Computed values

compound & space group & system & functional & remark & result & measured \\
\hline
Al4HfZr2C6 & R-3m & (10-11) surface, 8.6 Å film & r²SCAN & - & WF 4.05 eV & - \\
monoclinic Cu2 In2 S3 Se2 Zn1 & Cm & - & HSE06 & - & theoretical energy gap 0.83 eV & - \\
trigonal Cd1 Ga2 O6 Si1 & P-3m1 & - & HSE06 & - & theoretical largest spacing between adjacent energy levels near the Fermi level 2.053 eV; theoretical HOMO-LUMO gap 2.053 eV & - \\
monoclinic Au2 Pd6 Zr1 & C2/m & (100) slab, 8.4 Å thick film & BLYP & - & density of states N(E) averaged over approximately EF ± 0.2 eV 0.560 states/eV per atom & - \\
La2Pd6Zn & P-3m1 & (10-10) surface, 9.9 Å film & BEEF-vdW & - & density of states N(E) averaged over approximately EF ± 0.2 eV 0.364 states/eV per atom & - \\
trigonal Cs1 Sb2 Tl1 Zn2 & P-3m1 & - & PET-OMat-S (machine-learned potential) & without LO-TO splitting & top zone-centre optical mode 182 cm⁻¹ & - \\
orthorhombic Al1 Sr2 Zn7 & C222 & - & HSE06 & - & density of states N(E) averaged over approximately EF ± 0.4 eV 0.414 states/eV per atom & - \\
monoclinic S5 Se3 Sn3 Ti1 & Pm & - & r²SCAN+D3(BJ) & - & lattice parameter a 6.408 Å; lattice constant b 3.660 Å; lattice parameter c 11.99 Å & - \\
orthorhombic B4 La2 Rh5 & Fmmm & - & MACE-MPA-0 (machine-learned potential) & - & mean atomic volume 14.5 A^3/atom & volume = 14.17 Å³/atom (diffraction) \\
trigonal N1 O2 Ti6 & P-31m & (11-20) slab, 7.7 Å thick film & r²SCAN+D3(BJ) & - & WF 3.53 eV & - \\
SrAgSi & I-4m2 & Au substituting for Ag, 1 in 10 & HSE06 & - & density of states N(E) averaged over approximately EF ± 0.4 eV 0.458 states/eV per atom & - \\
CuInGa3 & P21/m & - & PBEsol & - & mean atomic volume 17.6 A^3/atom & - \\